[SevenNet-l3i5 (machine-learned potential)] MgPb2S2Se in Immm: compression modulus = 57 GPa
[PET-OMAD-S (machine-learned potential)] CaCu2Ga3 in P6/mmm: compression modulus = 75 GPa
[GFN1-xTB (tight binding)] BeCu2I4 in I-42m: compression modulus = 26 GPa
[DFT (PBEsol)] AgCuHf4 in P4/mmm: compression modulus = 128 GPa
[SevenNet-0 (machine-learned potential)] F6LaRh in R-3: compression modulus = 14 GPa
[PET-OMat-S (machine-learned potential)] Mg2Ag2Ga2Se3S3 in P1: compression modulus = 51 GPa
[PET-MAD-S 1.6 (machine-learned potential)] CGe2SiSn4 in Amm2: compression modulus = 58 GPa
[MACE-MPA-0 (machine-learned potential)] CdHfIn2O6 in R3: compression modulus = 146 GPa
[WC] AlGa2N2P in Imm2: compression modulus = 136 GPa
[DFT (PBEsol)] GaHfMoZr in P4mm: compression modulus = 141 GPa
[PET-OMat-S (machine-learned potential)] InLaSe2 in R-3m: compression modulus = 33 GPa
[DFT (PBEsol)] strontium oxide in P63/mmc, starting from the P63/mmc structure: compression modulus = 76 GPa [measured: SrO (rock salt, Fm-3m): bulk modulus = 91.21 GPa (single crystal, 298 K, adiabatic, ultrasonic pulse)]
[DFT (PBEsol)] HfNiPtPd in Pmmm: compression modulus = 220 GPa
[DFT (r2SCAN)] AsSbY2 in P4/mmm: compression modulus = 71 GPa
[hybrid DFT (HSE06)] As3B3BiGa in P3m1: compression modulus = 102 GPa
[rVV10] BiI2SbTe2 in Pm: compression modulus = 24 GPa
[DFT (PBEsol)] BiLi2PSr2 in P-6m2: compression modulus = 38 GPa
[hybrid DFT (HSE06)] GaNaO8Se2 in C2/m: compression modulus = 37 GPa
[PET-OMAD-S (machine-learned potential)] germanium dioxide in Pna21: compression modulus = 20 GPa [measured: GeO2 (P42/mnm): bulk modulus = 259 GPa (single crystal, ultrasonics)]
[DFT (PBEsol)] C2HfNbTa in Imm2: compression modulus = 225 GPa
[PET-OMat-S (machine-learned potential)] C2CsCu in P4/mmm: compression modulus = 29 GPa
[PET-OMat-S (machine-learned potential)] AgPd5Ta4 in Cmmm: compression modulus = 172 GPa
[HISS] Cd3HgS2Se2 in R3m: compression modulus = 59 GPa
[PET-OMat-S (machine-learned potential)] CaMg3N6Ta2 in P1: compression modulus = 113 GPa